DFT results

| crystal | space group | case | theory | remark | result | experimental value |
|---|---|---|---|---|---|---|
| Ca2Pt4NiGe3 | P-4m2 | neutral Ca vacancy, 30-atom cell, from the pure elements | HSE06 hybrid DFT | doubtful: it includes the strain energy of another functional's geometry | ΔEf 3.51 eV | - |
| TaBaSe₃ | P6₃/mmc, #194 | - | GAM | - | mean density of states in a window of roughly ±0.2 eV centred on EF 0.409 states/eV per atom | - |
| Sn₃Pt₄GeSe₄ | P1, #1 | - | rMS-RPBEl | doubtful: it includes the strain energy of another functional's geometry | formation enthalpy -0.51 eV atom⁻¹ | - |
| CdBeSe₂ | Pmn2₁, #31 | - | r2SCAN+SOC | - | electron effective mass m* 0.18 mₑ | - |
| Ga₆S₆TeSe₂ | C2/m, #12 | - | r2SCAN+D3(BJ) | doubtful: it includes the strain energy of another functional's geometry | formation enthalpy -0.61 eV atom⁻¹ | - |
| AuSb | Pnma, #62 | In dopant on a Sb site, substituted fraction x = 1/16 | DFT-LDA | doubtful: it includes the strain energy of another functional's geometry | energy of substitution -0.37 eV | - |
| BiAg₅Pd₆ | Cmmm, #65 | - | HSEsol | - | mean density of states in a window of roughly ±0.4 eV centred on EF 0.245 states/eV per atom | - |
| PdLaMg₂ | Cmcm, #63 | (100) face, 10.7 Å slab | r2SCAN+SOC | - | theoretical Eg 0.00 eV | - |
| ZrSc₆S₈ | Fm3̄m, #225 | - | r2SCAN+SOC | - | mean density of states in a window of roughly ±0.4 eV centred on EF 0.487 states/eV per atom | - |
| AlPSiS | P3m1, #156 | atomically thin sheet, 2 monolayers | DFT-LDA | doubtful | electron affinity χ 5.34 eV | - |
| Zn₄ScLa₅ | - | (110) slab, approximately 8 Å thick, with Cd on the outermost Zn sites | DFT (PBEsol) | - | mean nearest-neighbour distance 3.159 Å; thickness between the outermost atoms 5.654 Å | - |
| ScBiO3 | Pnma | - | r2SCAN+D3(BJ) | - | average volume per atom 12.9 Å³/atom | ScBiO3 (C2): volume = 13.73 Å³/atom (diffraction) |
| SnGaAu₄Sb₂ | I4/mmm, #139 | (100) face, 5.6 Å slab | HSE06 hybrid DFT | - | theoretical Eg 0.00 eV | - |
| Ru₄TaTi₃ | P4/mmm, #123 | neutral Ta-on-Ru antisite (8-fold site), periodic cell with 32 atoms | r2SCAN meta-GGA | - | average nearest-neighbor outward relaxation at the defect site 0.011 Å; largest host-atom relaxation distance 0.049 Å | - |
| RhRu₅ | P6̄m2, #187 | neutral N interstitial, periodic cell with 54 atoms | r2SCAN meta-GGA | - | largest host-atom relaxation distance 0.153 Å | - |
| PoSbBr | P3m1 | sheet, 1 layer | rVV10 | - | formation enthalpy -0.31 eV atom⁻¹ | - |
| AgF | P63/mmc | neutral F vacancy, 36-atom cell | r2SCAN meta-GGA | - | average nearest-neighbor outward relaxation at the defect site -0.143 Å; largest host-atom relaxation distance 0.149 Å | - |
| ZrTeSe₄ | P2/m, #10 | vanadium dopant on a Zr site, substituted fraction x = 1/4 | HSE06+D3(BJ) | doubtful: the moment doesn't fit the electron count, so bands are partly filled on this k-mesh | theoretical largest energy gap near the Fermi level 0.927 eV; theoretical ε(lowest unoccupied) − ε(highest occupied) 0.000 eV; total spin magnetic moment of the cell 1.5 μ_B; highest spin moment of any atom 1.844 μ_B | - |
| WTaN₂ | Cmc2₁, #36 | - | PET-OMAD-S (machine-learned potential) | - | average volume per atom 10.4 Å³/atom | - |
| Na₄BrI₃ | Pm3̄m, #221 | neutral Na-on-Br antisite, periodic cell with 32 atoms | HLE17 | - | theoretical largest energy gap near the Fermi level 3.737 eV; theoretical ε(lowest unoccupied) − ε(highest occupied) 1.594 eV | - |
| AgTe₃I | Pmna, #53 | - | r2SCAN meta-GGA | - | a-axis length 16.45 Å; lattice parameter b 4.966 Å; c 8.892 Å | a = 16.23, b = 4.696, c = 8.805 Å (diffraction, on the paper's own axes) |
| Co₅Hf | F4̄3m, #216 | neutral Co-site vacancy (16-fold site), periodic cell with 24 atoms | PBEsol+DMFT | - | largest screened d-shell local moment in the paramagnetic phase 1.503 μ_B; maximum instantaneous local moment of a d shell 1.824 μ_B | - |
| W₂S₃Se | Pc, #7 | - | HSE03 | - | theoretical direct band gap 2.042 eV | - |
| Al₄In₂P₃As₃ | P3m1, #156 | Ge dopant on a P site (site 3 of 3), substituted fraction x = 1/12 | r2SCAN meta-GGA | - | theoretical largest energy gap near the Fermi level 1.459 eV; theoretical ε(lowest unoccupied) − ε(highest occupied) 0.000 eV | - |